Calculated properties

Task: estimate the r²SCAN+rVV10 result for rhombohedral Zr2NaAsTe2 (space group No. 166).
Answer: mean Bader charge (Na) 0.84 e, mean Bader charge (Zr) 1.65 e, mean Bader charge (As) -1.80 e and mean Bader charge (Te) -1.17 e

Task: estimate the r²SCAN+rVV10 result for orthorhombic TiTl2S4 (space group No. 61).
Answer: electron density of states mass 4.7 m_e, effective density of conduction states at 300 K 2.5e+20 per cm³, distance to the next conduction band 0.00 eV, hole mass 1.2 m_e, hole density of states mass 4.1 m_e and effective density of valence states at 300 K 2.1e+20 per cm³

Task: estimate the r²SCAN+U result for rhombohedral barium cobalt vanadate (BaCo2V2O8) (space group No. 148).
Answer: net magnetic moment 0.00 μB per atom

Q: What does DFT-r2SCAN give for monoclinic Cd3KRbO4 (space group No. 8)?
A: The nearest neighbours (Cd–O) is 2.11 Å, the nearest neighbours (K–O) is 2.57 Å and the nearest neighbours (Rb–O) is 2.89 Å.

Q: What does DFT-r2SCAN give for Sr3Al3Ge2SbO14 (space group P321)?
A: The shear modulus is 51.6 GPa, the Young's modulus is 134 GPa, the Poisson ratio is 0.30, the density is 4.59 g/cm³, the hydrostatic bulk modulus is 108 GPa and the universal anisotropy index is 0.28.

Task: estimate the DFT-r2SCAN result for Rh5Pt7 (space group C2/m).
Answer: resistivity times mean free path along worst axis 5.98 ×10⁻¹⁶ Ω m² and spin polarisation of current 3 %

Task: estimate the DFT-r2SCAN result for Y3ScMg6 (space group P21/m).
Answer: electrons per atom (filled shells, Y 4d) 2.6, band centre from the Fermi level (filled shells, Y 4d) -1.13 eV, electrons per atom (filled shells, Sc 3d) 2.1 and band centre from the Fermi level (filled shells, Sc 3d) -0.91 eV

Task: estimate the DFT-r2SCAN result for InGaS2 (space group I4/mcm).
Answer: electrons per atom (filled shells, S 3p) 4.6 and band centre from the valence band top (filled shells, S 3p) -2.92 eV

Q: What does r²SCAN+rVV10 give for monoclinic Bi2BaS4 (space group No. 9)?
A: The elastic constant (C11) is 60.2 GPa, the elastic constant (C12) is 13.6 GPa, the elastic constant (C13) is 10.2 GPa, the elastic constant (C22) is 47.4 GPa, the elastic constant (C23) is 29.6 GPa and the elastic constant (C33) is 42.6 GPa.

Task: estimate the r²SCAN+rVV10 shifted to the HSE06 gap result for tetragonal Cu2AgLiBr4 (space group No. 121).
Answer: refractive index at long wavelengths 1.95, electronic permittivity 3.82, refractive index at 589 nm 2.02, birefringence at long wavelengths 0.019, birefringence at 589 nm 0.024 and onset of direct absorption at 1 per μm 2.76 eV

Task: estimate the DFT-r2SCAN result for orthorhombic CoMn5Ta6 (space group No. 71).
Answer: elastic constant (C44) 101 GPa, elastic constant (C55) 153 GPa and elastic constant (C66) 99.6 GPa

Task: estimate the DFT-r2SCAN result for tetragonal Rh4SrB4 (space group No. 86).
Answer: plasma frequency 3.06 eV, rms Fermi velocity 3.15 ×10⁵ m/s, resistivity times mean free path 18.0 ×10⁻¹⁶ Ω m², lowest plasma frequency 1.89 eV, highest plasma frequency 4.59 eV and resistivity times mean free path along best axis 8.72 ×10⁻¹⁶ Ω m²

Q: What does DFT-r2SCAN give for hexagonal SnSc4N3 (space group No. 194)?
A: The nearest neighbours (Sc–N) is 2.17 Å and the nearest neighbours (Sc–Sn) is 3.08 Å.

Q: What does r²SCAN+rVV10 give for monoclinic GaTl5Br6 (space group No. 12)?
A: The formation energy is -0.84 eV per atom.

Task: estimate the DFT-r2SCAN result for tetragonal Pt7TaSr2P3 (space group No. 119).
Answer: interband ε2 (3 eV) 14 and interband ε2 (5 eV) 7.5

Q: What does DFT-r2SCAN give for CsFe2As2 (space group I4/mmm)?
A: The largest spin moment within a sphere is 2.97 μB.

Task: estimate the DFT-r2SCAN result for CaPd4Zn8 (space group I4/mmm).
Answer: width of hyperbolic range 0.00 eV and mean interband ε2 from 800 to 2500 nm 29

Q: What does r²SCAN+rVV10 give for monoclinic C3H8N2O (space group No. 14)?
A: The volume is 8.1 Å³ per atom.
Measurements on it find a volume of 9.08 Å³/atom (297 K, diffraction).

Q: What does DFT-r2SCAN give for tetragonal Al4AuAg3La2 (space group No. 115)?
A: The resistivity times mean free path along worst axis is 20.3 ×10⁻¹⁶ Ω m².

Task: estimate the r²SCAN+rVV10 result for triclinic C16H16O6 (space group No. 2).
Answer: mean Bader charge (C) 0.37 e, mean Bader charge (H) 0.07 e and mean Bader charge (O) -1.18 e

Q: What does DFT-r2SCAN give for Y4Rh7As6 (space group Im-3m)?
A: The wavelength (dip in reflectance) is 710 nm and the reflectance (dip in reflectance) is 47 %.

Q: What does r²SCAN+rVV10 give for rhombohedral SnAs2Se4 (space group No. 166)?
A: The bulk over shear modulus is 1.66, the longitudinal sound speed is 3.62 km/s, the transverse sound speed is 2.09 km/s, the mean sound speed is 2.32 km/s, the Debye temperature is 240 K and the minimum lattice thermal conductivity is 0.52 W/(m K).

Task: estimate the r²SCAN+rVV10 result for monoclinic ScAc2Rb3S6 (space group No. 12).
Answer: electrons per atom (filled shells, Rb 4p) 6.0, band centre from the valence band top (filled shells, Rb 4p) -9.97 eV, electrons per atom (filled shells, Sc 3d) 1.5, electrons per atom (filled shells, Ac 6d) 1.8, electrons per atom (filled shells, Ac 5f) 0.5 and band centre from the valence band top (filled shells, Ac 5f) -2.13 eV

Task: estimate the DFT-r2SCAN result for tetragonal AlAu3Ca2Ge4 (space group No. 115).
Answer: unscreened plasma energy of free electrons 4.46 eV, least unscreened plasma energy over polarisations 2.44 eV, lowest plasmon 14.23 eV, sunlight absorbed by an opaque piece 44 %, daylight through a 10 nm film 25 % and width of hyperbolic range 0.00 eV